Simulation summary

* CrIr3Ru2 (Amm2): v2-sregTM density of states within about 0.4 eV of the Fermi level 0.803 states/eV per atom
* SrTeV2O8 (C2/m): optB88-vdW volume 15.7 Å³/atom; vs measured: SrTeV2O8 (P-1): volume = 14.86 Å³/atom (293 K, diffraction)
* Ca2Pt3AgGe4 (P-4m2), neutral platinum vacancy (VPt) (5-fold site), 30 atoms per supercell: DFT (r2SCAN) density of states within about 0.4 eV of the Fermi level 0.425 states/eV per atom
* SiO2 (P-1), magnesium incorporated on the silicon sublattice (MgSi) (site 2 of 2), sublattice concentration 1/12: DFT (r2SCAN) net spin moment of the cell 2 μB, largest spin moment on one atom 0.451 μB
* ordered CoSe1.25S0.75 (R3): DFT (r2SCAN) energy of formation -0.29 eV/atom
* VSiSb (P4/nmm), neutral antisite silicon on the antimony sublattice (Si_Sb), 24-site supercell, all Δμ = 0 relative to the elemental phases: DFT (r2SCAN) defect formation energy 0.19 eV
* MgTi2C (R3m), (11-20) slab, 7.7 Å slab: DFT (r2SCAN) work function 3.38 eV
* MgHg2ZnTe4 (R3m), (11-20) slab, 11.3 Å slab: DFT-PBEsol electron affinity 4.13 eV
* MgCo3Al2, (110) film, about 8 Å thick, with Tl for the outermost Al: DFT-PBEsol mean distance to the nearest neighbour 2.458 Å, height between the outermost atoms 7.911 Å, distance from a replaced site to the nearest atom of the rest of the film 2.582 Å
* delafossite AgGaO2 (R-3m): DFT (r2SCAN) bulk modulus 160 GPa; vs measured: bulk modulus = 172 GPa (delafossite, powder, high-pressure X-ray diffraction)
* IrCo6Ni (P-6m2), neutral Ir-on-Co antisite (site 2 of 2), 24-atom cell, from the pure elements: DFT (r2SCAN) defect formation energy 0.12 eV
* EuIrSn2 (Cmcm), (0 1 0) slab, 5.5 Å slab: hybrid DFT (HSE06) theoretical band gap 0.00 eV
* ZrTi6N7 (I4/mmm): optB88-vdW (remark: doubtful: it includes the strain energy of another functional's geometry) energy of formation -1.97 eV/atom
* In6Ga2P2As5Te (P3m1), well-separated dopants: SG4 (remark: doubtful: it includes the strain energy of another functional's geometry) interaction energy of the pair (negative for attraction) 0.260 eV
* TiTa2W2Mo4 (C2/m): vdW-DF3-opt2 (remark: doubtful: it includes the strain energy of another functional's geometry) energy of formation -0.14 eV/atom
* Au2AgCuIn2 (P-4m2), neutral native copper interstitial (Cu_i), 24 atoms per supercell: hybrid DFT (HSE06) density of states within about 0.4 eV of the Fermi level 0.298 states/eV per atom
* LaNiRuGe2 (I-4m2), neutral antisite ruthenium on the germanium sublattice (RuGe), 25 atoms per supercell: vdW-DF2 density of states within about 0.4 eV of the Fermi level 0.687 states/eV per atom
* Fe9O10 (P-1): DFT (LDA) (remark: not the ground state) density of states within about 0.4 eV of the Fermi level 0.783 states/eV per atom, spin polarisation near the Fermi level -47.32 %, largest spin moment on one atom 3.656 μB
* Nb4AlC3 MAX phase, lithium incorporated on the niobium sublattice (LiNb) (3-fold site), 4.17% Li doping: DFT (r2SCAN) density of states within about 0.4 eV of the Fermi level 0.273 states/eV per atom
* Ca3Pd2Au7 (C2/m): MS0 (remark: doubtful: it includes the strain energy of another functional's geometry) energy of formation -0.65 eV/atom
* Pd3In (Pm-3m): DFT (r2SCAN) density of states within about 0.4 eV of the Fermi level 0.712 states/eV per atom
* V11Mo (Immm): DFT (LDA) density of states within about 0.4 eV of the Fermi level 1.541 states/eV per atom
* M'-type GdTaO4, tellurium incorporated on the tantalum sublattice (TeTa), sublattice concentration 1/4: OFR2 net spin moment of the cell 27 μB, largest spin moment on one atom 6.643 μB
* rock-salt CdO, (0 0 1) slab, 16.5 Å slab: DFT (r2SCAN) ionization energy 5.00 eV
* In3Al2P4As (Imm2), (0 1 0) slab, 6.1 Å slab: HISS electron affinity 4.75 eV
* KIO3 (R3), N substituting for O (site 2 of 4), 1 in 24: HISS theoretical gap between filled and empty levels 3.208 eV, net spin moment of the cell 1 μB, largest spin moment on one atom 0.693 μB
* Cr4Al3 (I4/mmm), Ga substituting for Al (next to 8 Al and 6 Cr), 1 in 15: SevenNet-l3i5 (machine-learned potential) substitution energy 0.20 eV
* PtNi5Al6 (Pmmm), neutral antisite platinum on the aluminum sublattice (PtAl) (next to 6 Al, 6 Ni and 2 Pt), 24 atoms per supercell: DFT (r2SCAN) largest shift of a host atom 0.201 Å
* NaMnCl3 (R-3), (10-11) surface, 21.6 Å film: HSE12s electron affinity 2.12 eV
* Zr2Te (C2/m), (1 0 0) slab, 15.2 Å slab: PET-OMat-S (machine-learned potential) surface energy 0.67 J/m2
* Mg3ZrCu8 (P3m1), iron incorporated on the copper sublattice (FeCu) (site 1 of 4), sublattice concentration 1/24: DFT (LDA) density of states within about 0.4 eV of the Fermi level 0.500 states/eV per atom, spin polarisation near the Fermi level -11.92 %, net spin moment of the cell 2.758 μB, largest spin moment on one atom 2.401 μB
* Ta3S5 (P1): MACE-MPA-0 (machine-learned potential) energy of formation -1.07 eV/atom